We ran DFT-HSE06 on ordered Al0.75In0.25Se in Pm-3m (+1.6% uniaxial strain parallel to [110]) and found that its calculated band gap is 0.0 eV.
We ran MACE-MPA-0 (machine-learned potential) on K3HfZr2Te6 in Cm and found that its bulk modulus is 32 GPa.
When HfMn2Cu2Zn in Imm2 is calculated with DFT-PBEsol, the density of states within about 0.4 eV of the Fermi level is 0.845 states/eV per atom, the shear modulus (Hill average) is 78.75 GPa, the Young's modulus (Hill average) is 205.7 GPa, the highest zone-centre vibration of the computed cell is 359.8 cm⁻¹, the Poisson's ratio (Hill average) is 0.306 and the longitudinal speed of sound in a polycrystal is 5.250 km/s.
When Ti2Se in P63/mmc is calculated with PET-OMAD-S (machine-learned potential), the formation energy is -0.8 eV per atom.
When In4Al3P6Sb in Cm ([001]–[010] shear strain: +4.5%) is calculated with DFT-PBEsol (remark: without LO-TO splitting), the highest zone-center phonon frequency is 426 cm⁻¹.
When Fr2Na3Cl5 in C2/m is calculated with optB86b-vdW (remark: doubtful: it includes the strain energy of another functional's geometry), the formation energy is -2.0 eV per atom.
When Hg4Se3S in P-43m is calculated with B3PW91, the calculated band gap is 0.0 eV.
We ran PET-OMAD-S (machine-learned potential) on Ti3NbC2N2 in P4mm and found that its shear modulus (Hill average) is 165.8 GPa, its Young's modulus (Hill average) is 410.3 GPa, its elastic constant C11 is 478.2 GPa, its elastic constant C12 is 195.2 GPa, its elastic constant C13 is 109.2 GPa and its elastic constant C33 is 562.2 GPa.
When SrLi2 in P6/mmm is calculated with DFT (LDA), the lowest optical phonon at the zone centre (negative if imaginary) is 119.0 cm⁻¹.
We ran WC on ordered HgSe0.25Te0.75 in P3m1 and found that its lowest optical phonon at the zone centre (negative if imaginary) is 18.20 cm⁻¹.
We ran rSCAN on ordered Al0.25In0.75P0.75Sb0.25 in Pm (remark: doubtful: it includes the strain energy of another functional's geometry) and found that its energy of mixing from In4P3Sb and Al4P3Sb in the Pmm2 structure is 6.780 meV/atom.
We ran DFT-r2SCAN on ZrN (zirconium nitride) in P-62m and found that its volume is 13 Å³ per atom. Experiment gives ZrN (Fm-3m) a volume of 11.99 Å³/atom (diffraction).
We ran DFT-PBEsol on AgAu5Ga2 in I4/mmm and found that its calculated band gap is 0.0 eV.
When In3BPSb3 in R3m is calculated with SG4, the density of states within about 0.2 eV of the Fermi level is 0.121 states/eV per atom.
We ran DFT-HSE06 on Sr2Ge (distrontium germanide) in Fm-3m and found that its formation energy is -0.6 eV per atom.
We ran revTPSS on AlB4P3As2 in R3m (remark: doubtful: it includes the strain energy of another functional's geometry) and found that its formation energy is -0.1 eV per atom.
We ran DFT-PBEsol on ordered RuGa0.5Al0.5 in P4/mmm (with the lattice vectors of Co2GaAl) and found that its resistivity at 300 K is 5 μΩ cm.
We ran PET-MAD-S 1.6+D3(BJ) (machine-learned potential) on In2S3 (indium sulfide) in R-3c ((10-10) plane strained biaxially by +1%) and found that its lowest optical phonon at the zone centre (negative if imaginary) is 63.97 cm⁻¹.
We ran BEEF-vdW on Cs2HgI in Cmcm (with the lattice vectors of Cs2HgBr) and found that its density of states within about 0.2 eV of the Fermi level is 0.536 states/eV per atom.
We ran PET-MAD-S 1.6 (machine-learned potential) on YSc2InN4 in P-42m and found that its shear modulus (Hill average) is 41.01 GPa, its Young's modulus (Hill average) is 111.2 GPa, its highest zone-centre vibration of the computed cell is 600.6 cm⁻¹, its energy of mixing from YSc3N4 and YIn3N4 in the P-43m structure is -12.23 meV/atom, its Poisson's ratio (Hill average) is 0.356 and its longitudinal speed of sound in a polycrystal is 6.305 km/s.
When ZrPt2O6 in P-31m is calculated with B3LYP, the calculated band gap is 3.4 eV.
We ran r²SCAN+D3(BJ) on LuZrTi2P2 in I4mm and found that its volume is 17 Å³ per atom.
When Ge2Si in P3m1 ((0001) plane strained biaxially by -2.25%) is calculated with Tersoff (force field), the volume is 21 Å³ per atom.
When ZnAg in P4/nmm is calculated with DFT-PBEsol, the volume is 15 Å³ per atom. Experimentally, ZnAg (Pm-3m) has a volume of 15.72 Å³/atom (diffraction).
We ran HISS on TaV3Si2C2 in P3m1 (with the lattice vectors of TaV3Ga2C2) and found that its calculated band gap is 0.0 eV.
When infinite-layer LaNiO2 ((001) plane strained biaxially by -0.8%) is calculated with DFT-HSE06 (remark: doubtful), the energy relative to the unstrained cell is 2.330 meV/atom and the mean in-plane stress, positive in tension is -3.533 GPa.
When TiVWSi6 in Fmm2 is calculated with HSE12s, the calculated band gap is 0.0 eV.
When ordered In0.75Ga0.25P0.75As0.25 in Cm ((001) plane strained biaxially by +1.2%) is calculated with DFT-HSE06 (remark: without LO-TO splitting), the highest zone-center phonon frequency is 344 cm⁻¹.
When Mg3CdO2S2 in C2 is calculated with r²SCAN+rVV10, the calculated band gap is 2.3 eV.
When Hf3N4 in R-3m is calculated with DFT-r2SCAN, the energy relative to the I-43d structure is -1.67 meV/atom.
When ordered SrS0.25Se0.75 in Cmmm is calculated with SCAN (remark: doubtful: it includes the strain energy of another functional's geometry), the formation energy is -2.4 eV per atom.
We ran DFT-HSE06 on NbV3W2 in P3m1 and found that its calculated band gap is 0.0 eV.